## Y₃RhGa₃Si₂ (No. 189)
DFT-r2SCAN results
unit-cell parameter a: 6.869 angstrom
c-axis length: 4.201 angstrom
crystal density: 6.142 g/cm3
mean nearest-neighbour distance: 2.723 angstrom

## CdZn3Se3Te (Cm), +1.5% uniaxial strain along [001]
MN12-SX results
computed Eg (direct): 1.178 eV

## ilmenite-type ZnSiO₃ (No. 148), pressurized to 2.5 GPa
PET-OMat-S (machine-learned potential) results
cell volume per atom: 9.2 Å3/atom
measured: ZnSiO3 (C2/c) at ambient pressure: volume 11.05 Å³/atom (diffraction)

## Fe₂InB₂ (No. 65)
DFT-HSE06 results
remark: not the ground state
net spin moment: 0.74 μB per atom